With r2SCAN+U+rVV10, we obtain for the (112) surface of Cu₅LiO₈V₂ (P4̄2m, no. 111) a surface energy of 0.8 J/m².
Calculations on BaLaSbO5 (P21/c) (no spin) with DFT (r2SCAN) yield a formation energy of -2.6 eV per atom.
In the lab, Co2TiGe (Fm-3m) shows a formation enthalpy of -237.2 kJ/mol (powder, 298 K, high-temperature direct synthesis calorimetry). With DFT (r2SCAN), we obtain for Co2TiGe (Fm-3m) a formation energy of -0.5 eV per atom.
With r2SCAN+rVV10, we obtain for XeBr2 (I4/mmm) a net magnetic moment of 0.0 μB per atom.
Calculations on Al₈Cr₃Ru₂ (I4̄3m, no. 217) with DFT (r2SCAN) yield a net magnetic moment of 0.0 μB per atom.
With r2SCAN+U, we obtain for CaMn₃O₁₂V₄ (C2/m, no. 12) a volume of 10 Å³ per atom.
With DFT (r2SCAN), we obtain for the (112̄0) surface of B₆GeK₂Si (R3m, no. 160) a surface energy of 1.8 J/m².
Calculations on FeIrPt2 (I4/mmm) with DFT (r2SCAN) yield a bulk modulus of 257 GPa.